formula  case  method  remark  result  observed
ScSb3Se2Te4  Se(Sb)[0] (site 1 of 3) in a sheet, 20-atom supercell  DFT (PBEsol)  doubtful  work function 5.00 eV  -
w-boron nitride  -  SevenNet-0+D3(BJ) (machine-learned potential)  -  volume 5.9 Å³ per atom  BN (F-43m): volume 5.91 Å³/atom (diffraction)